When AgSn2 in Fm-3m (+0.8% biaxial strain in the (111) plane) is calculated with r²SCAN, the lattice constant a is 6.734 Å, the density is 7.513 g/cm³, the mean distance to the nearest neighbour is 2.903 Å, the shortest distance from Sn to its first shell of neighbours is 2.903 Å, the longest distance from Sn to its first shell of neighbours is 2.921 Å and the strain normal to the (111) plane is -1.696 %.
When Mg6Tl2N in Fm-3m is calculated with r²SCAN, the lattice constant a is 8.846 Å, the density is 5.457 g/cm³, the mean distance to the nearest neighbour is 2.373 Å and the mean distance from Tl to its 12 nearest neighbours is 3.128 Å.
When Ga3AlSb3N in Pmm2 is calculated with r²SCAN, the lattice constant a is 3.979 Å, the lattice constant b is 8.270 Å, the lattice constant c is 5.599 Å, the density is 5.547 g/cm³, the mean distance to the nearest neighbour is 2.307 Å and the mean distance from Sb to its 4 nearest neighbours is 2.633 Å.
When CdSiN2 in I-42d is calculated with r²SCAN, the lattice constant a is 4.801 Å, the lattice constant c is 8.165 Å, the density is 5.947 g/cm³, the mean distance to the nearest neighbour is 1.880 Å, the shortest distance from N to its first shell of neighbours is 1.747 Å and the longest distance from N to its first shell of neighbours is 1.747 Å.
When Na2PdC2 in P-3m1 (uniaxial [0001] strain of -1.2%) is calculated with HSE06, the lattice constant a is 4.492 Å, the lattice constant c is 5.190 Å, the density is 3.230 g/cm³, the mean distance to the nearest neighbour is 1.951 Å, the shortest distance from Pd to its first shell of neighbours is 1.970 Å and the longest distance from Pd to its first shell of neighbours is 1.970 Å. Measurements on unstrained Na2PdC2 (P-3m1) find a = 4.464 Å (powder diffraction).
We ran r²SCAN on AsCrF6 in R-3 (remark: doubtful: two programs disagree under PBEsol) and found that its lattice constant a is 5.107 Å.
When ilmenite-type CaSnO3 is calculated with HSE06, the lattice constant a is 5.492 Å, the lattice constant c is 15.33 Å, the density is 5.145 g/cm³, the mean distance to the nearest neighbour is 2.098 Å, the shortest distance from Ca to its first shell of neighbours is 2.290 Å and the longest distance from Ca to its first shell of neighbours is 2.466 Å. In experiments on it, a = 5.487, c = 15.287 Å (diffraction). In experiments on CaSnO3 (perovskite type, Pnma), the density is 5.572 g/cm³ (X-ray cell volume).
When rock-salt BaO is calculated with r²SCAN, the lattice constant a is 5.544 Å, the density is 5.976 g/cm³, the mean distance to the nearest neighbour is 2.772 Å and the shortest distance from Ba to another atom is 2.772 Å. In experiments on BaO (Fm-3m), a = 5.52 Å (powder, X-ray diffraction) and the density is 5.992 g/cm³ (cubic, single crystal, 298 K).
We ran r²SCAN on CsBeBrCl2 in Cc (uniaxial [100] strain of +2.4%) and found that its lattice constant a is 7.602 Å, its lattice constant b is 14.24 Å, its lattice constant c is 5.911 Å, its density is 3.038 g/cm³, its mean distance to the nearest neighbour is 2.350 Å and its shortest distance from Cs to its first shell of neighbours is 3.552 Å.
When BePbZn2S4 in I-42m is calculated with HSE06, the lattice constant a is 5.812 Å, the lattice constant c is 9.957 Å, the density is 4.693 g/cm³, the mean distance to the nearest neighbour is 2.270 Å and the mean distance from Zn to its 4 nearest neighbours is 2.393 Å.
When InS in Pnnm (biaxially strained by -3% in the (010) plane) is calculated with r²SCAN, the lattice constant a is 4.566 Å, the lattice constant b is 10.78 Å, the lattice constant c is 3.844 Å, the density is 5.153 g/cm³, the mean distance to the nearest neighbour is 2.533 Å and the shortest distance from S to its first shell of neighbours is 2.533 Å. In the lab, InS (orthorhombic, Pnnm) shows a = 4.451, b = 10.65, c = 3.946 Å (single crystal, 275 K, single-crystal X-ray diffraction, on the paper's own axes). In the lab, unstrained InS (Pnnm) shows a density of 5.18 g/cm³.
When BeO in P42/mnm is calculated with r²SCAN, the lattice constant a is 4.612 Å, the lattice constant c is 2.686 Å, the density is 2.908 g/cm³, the mean distance to the nearest neighbour is 1.614 Å, the shortest distance from Be to its first shell of neighbours is 1.614 Å and the longest distance from Be to its first shell of neighbours is 1.674 Å. In experiments on it, a = 4.75, c = 2.74 Å (β) and the density is 2.69 g/cm³ (beta, tetragonal).
When HfNb2CN2 in I4mm is calculated with r²SCAN, the lattice constant a is 3.151 Å, the lattice constant c is 13.65 Å, the density is 9.906 g/cm³ and the mean distance to the nearest neighbour is 2.198 Å.
We ran PBEsol on LuAgO in P4/nmm and found that its lattice constant a is 3.749 Å, its lattice constant c is 7.219 Å, its density is 9.780 g/cm³ and its mean distance to the nearest neighbour is 2.375 Å.
We ran r²SCAN on BaCaIn2Al2Te8 in P422 (biaxially strained by -2% in the (001) plane) and found that its lattice constant a is 8.281 Å, its lattice constant c is 7.104 Å, its density is 5.051 g/cm³, its mean distance to the nearest neighbour is 2.788 Å, its shortest distance from In to its first shell of neighbours is 2.812 Å and its longest distance from In to its first shell of neighbours is 2.812 Å.
When TiZr2S2Se4 in C2/m (biaxially strained by +0.75% in the (010) plane) is calculated with rVV10, the lattice constant a is 13.74 Å, the lattice constant b is 3.702 Å, the lattice constant c is 8.877 Å, the density is 4.649 g/cm³, the mean distance to the nearest neighbour is 2.595 Å and the shortest distance from Zr to its first shell of neighbours is 2.571 Å.
We ran r²SCAN on AlBNP in Pmm2 (biaxially strained by -3% in the (010) plane) and found that its lattice constant a is 2.713 Å, its lattice constant b is 3.447 Å, its lattice constant c is 4.628 Å, its density is 3.175 g/cm³, its mean distance to the nearest neighbour is 1.780 Å and its shortest distance from Al to its first shell of neighbours is 1.908 Å.
We ran r²SCAN on Ni4Sn5Ge3 in P-43m and found that its lattice constant a is 6.036 Å, its density is 7.902 g/cm³, its mean distance to the nearest neighbour is 2.599 Å, its shortest distance from Sn to its first shell of neighbours is 2.568 Å and its longest distance from Sn to its first shell of neighbours is 2.659 Å.
We ran HSE06+D3 on BiSBr in P2_1/m (biaxially strained by +1.6% in the (100) plane) and found that its lattice constant a is 6.030 Å, its lattice constant b is 4.158 Å, its lattice constant c is 7.494 Å, its density is 5.673 g/cm³, its mean distance to the nearest neighbour is 2.731 Å and its shortest distance from S to its first shell of neighbours is 2.591 Å. In experiments on unstrained BiSBr (Pnma), the density is 6.83 g/cm³ (298 K, X-ray).
We ran r²SCAN on Zn3MoO6 in R3 (+1% biaxial strain in the (0001) plane) and found that its lattice constant a is 5.235 Å, its lattice constant c is 13.88 Å, its density is 5.867 g/cm³, its mean distance to the nearest neighbour is 1.895 Å, its shortest distance from Mo to its first shell of neighbours is 1.805 Å and its longest distance from Mo to its first shell of neighbours is 1.805 Å.
We ran HSE06 on Ti2PtNiGe2 in R3m and found that its lattice constant a is 4.083 Å, its lattice constant c is 20.04 Å, its density is 8.520 g/cm³ and its mean distance to the nearest neighbour is 2.451 Å.
When CdZn3O4 in R3m (biaxially strained by -0.8% in the (11-20) plane) is calculated with HSE06, the lattice constant a is 3.286 Å, the lattice constant c is 32.65 Å, the density is 6.030 g/cm³, the mean distance to the nearest neighbour is 1.984 Å, the shortest distance from Cd to its first shell of neighbours is 2.132 Å and the longest distance from Cd to its first shell of neighbours is 2.188 Å.
When Hf2WPd in P4/mmm (uniaxial [110] strain of +3%) is calculated with r²SCAN, the lattice constant a is 3.351 Å, the lattice constant c is 6.540 Å, the density is 14.64 g/cm³, the mean distance to the nearest neighbour is 2.827 Å, the shortest distance from Hf to its first shell of neighbours is 2.813 Å and the longest distance from Hf to its first shell of neighbours is 3.367 Å.
We ran HSE06+D3 on LiScI4 in P2/m and found that its lattice constant a is 7.413 Å, its lattice constant b is 4.164 Å, its lattice constant c is 7.234 Å, its density is 4.361 g/cm³, its mean distance to the nearest neighbour is 2.878 Å and its mean distance from Sc to its 6 nearest neighbours is 2.892 Å.
We ran r²SCAN on K2HSBr in P2_1/m and found that its lattice constant a is 6.600 Å, its lattice constant b is 4.827 Å, its lattice constant c is 8.967 Å, its density is 2.239 g/cm³, its mean distance to the nearest neighbour is 2.340 Å and its β of the conventional cell is 96.89 °.
We ran r²SCAN on Ca2RhNiZn in Cm and found that its lattice constant a is 6.804 Å, its lattice constant b is 8.705 Å, its lattice constant c is 4.120 Å, its density is 5.245 g/cm³, its mean distance to the nearest neighbour is 2.681 Å and its mean distance from Ni to its 10 nearest neighbours is 2.832 Å.
When Cs3TaO2S2 in Imm2 (at 1.5 GPa) is calculated with r²SCAN, the lattice constant a is 6.700 Å, the lattice constant b is 10.53 Å, the lattice constant c is 7.108 Å, the density is 4.474 g/cm³, the mean distance to the nearest neighbour is 2.420 Å and the shortest distance from O to its first shell of neighbours is 1.804 Å.
When MgPb2S2Se in Immm is calculated with r²SCAN, the lattice constant a is 4.042 Å, the lattice constant b is 5.852 Å, the lattice constant c is 12.46 Å, the density is 6.554 g/cm³ and the mean distance to the nearest neighbour is 2.812 Å.
We ran r²SCAN on InGa4P3As2 in R3m and found that its lattice constant a is 3.978 Å, its lattice constant c is 48.83 Å, its density is 4.737 g/cm³ and its mean distance to the nearest neighbour is 2.395 Å.
When Zn2SnSiN4 in I-4 is calculated with r²SCAN, the lattice constant a is 4.589 Å, the lattice constant c is 8.936 Å, the density is 5.888 g/cm³ and the mean distance to the nearest neighbour is 1.867 Å.
We ran r²SCAN on CdHgZn2S4 in Cm (+1.5% uniaxial strain along [010]) and found that its lattice constant a is 14.63 Å, its lattice constant b is 4.023 Å, its lattice constant c is 6.900 Å, its density is 5.257 g/cm³, its mean distance to the nearest neighbour is 2.394 Å and its shortest distance from S to its first shell of neighbours is 2.320 Å.
When Sn2HfGeN4 in Cm (+1% uniaxial strain along [010]) is calculated with r²SCAN, the lattice constant a is 9.413 Å, the lattice constant b is 5.908 Å, the lattice constant c is 5.270 Å, the density is 7.298 g/cm³, the mean distance to the nearest neighbour is 1.979 Å and the shortest distance from Ge to its first shell of neighbours is 1.828 Å.